compound  symmetry  case  method  remark  net moment [μB/atom]  experimental value
WFeNi6  P4/mmm  -  DFT (PBEsol)  -  0.6  -
Ba3MnSb2O6  P-3m1  -  LDA+U  -  0.4  -
FeAu9Cu2  P4/mmm  -  SOGGA  -  0.3  -
Ba2CrNbO6  Fm-3m  -1.6% uniaxial deformation along [111]  HSE06 hybrid DFT  not the ground state  0.3  -
ReTe2Cl12  P-1  +1.2% uniaxial deformation along [001]  r2SCAN+rVV10  -  0.2  -
Fe5Al2C3  R-3m  -  DFT (PBEsol)  -  0.4  -
CdI2-type FeBr2  -  120° magnetic spiral  rVV10  -  0.0  FeBr2 (P-3m1): saturation moment per atom = 1.416 μB (in a saturating field, 4.2 K, magnetization above the metamagnetic transition at 3.15 T)
TiMoCo3Pt3  P-4m2  biaxially strained by -0.75% in the (001) plane  r2SCAN meta-GGA  -  0.5  -
RbMnAs  P4/nmm  -  rev-vdW-DF2  -  0.0  -
Eu2Zn7Al  P-4m2  +2% uniaxial strain along [110]  DFT (PBEsol)  -  1.4  -
LaCrCl2F4  I4/mmm  in the ferromagnetic phase  HSE06 hybrid DFT  -  0.4  -
Ba6Ni5O15  R32  -  vdW-DF2  -  0.1  -
CoRuCu10  Pm  -  r2SCAN meta-GGA  doubtful  0.2  -
MnAs2O6  P-31m  using the MnSb2O6 cell parameters  MS2  -  0.6  -
Co3Ni2  P4/mmm  +1.5% biaxial strain in the (110) plane  HSE03  -  1.4  unstrained Co0.6Ni0.4 (alloy, Fm-3m): saturation moment per atom = 1.33 μB
Co2Ir2CuRu2  Pm  on the lattice of Co2Ni2CuRu2  r2SCAN meta-GGA  -  0.6  -